DFT results

AlScLa2O6 (space group I4/m), +1.6% biaxial (001) strain at constant perpendicular cell length; DFT (r2SCAN); average electron effective mass 0.71 m₀
ordered WSnS1.5Se2.5 (space group P3m1); PBE+D3(BJ); formation enthalpy -0.32 eV atom⁻¹
ErFe4B4 (space group P42/nmc); DFT (PBE); a-axis lattice constant 5.010 angstrom; unit cell dimension c 6.933 angstrom
zinc-blende CdSe; PET-OMAD-S+D3(BJ) (machine-learned potential); Voigt–Reuss–Hill shear modulus 13.49 GPa; Hill Young's modulus EH 37.47 GPa; C11 65.93 GPa; C12 51.47 GPa; C44 20.45 GPa; vs measured: CdSe (F-43m): Young's modulus 53 GPa (film, on GaSb (211)B substrate, nanoindentation); CdSe (P63mc): shear modulus 15 GPa (polycrystal, 298 K)
cubic perovskite RuBaO3 (space group Pm-3m); DFT (PBE) (remark: doubtful); mean atomic volume 13.5 Å3/atom; vs measured: RuBaO3 (R-3m): volume 13.78 Å³/atom (diffraction)
ordered In0.5Ga0.5N (space group P-4m2); DFT (PBE); Voigt–Reuss–Hill shear modulus 71.70 GPa; Hill Young's modulus EH 184.1 GPa; C11 260.1 GPa; C12 49.72 GPa; C13 114.4 GPa
Hf3Si3N8 (space group R-3m), lattice fixed to that of Ge3Si3N8; DFT (PBE); calculated band-gap energy 0.00 eV
SiO2 (space group P6222); WC; mean atomic volume 13.9 Å3/atom; vs measured: volume 13.23 Å³/atom (diffraction)
Ni3Cu3Mn2 (space group P-4m2); MACE-MPA-0 (machine-learned potential); lowest Γ-point phonon frequency excluding acoustic modes (imaginary reported as negative) 125.7 cm⁻¹
ordered AlP0.25As0.25Sb0.5 (space group Cm), (100) plane strained biaxially by +2%; PBE+D3(BJ); mean atomic volume 25.8 Å3/atom
B1 InSe; r²SCAN+D3(BJ)-ATM; longitudinal wave speed cL in a polycrystal 3.536 km/s; transverse sound velocity vt of the polycrystalline aggregate 1.545 km/s; Debye temperature ΘD from the average sound velocity 178.1 K; vs measured: InSe (hexagonal): Debye temperature 190 K
B1-MoN (space group Fm-3m); SevenNet-0 (machine-learned potential) (remark: doubtful: the cell is unstable against strain in DFT); C11 491.3 GPa; C12 219.2 GPa; C44 -66.90 GPa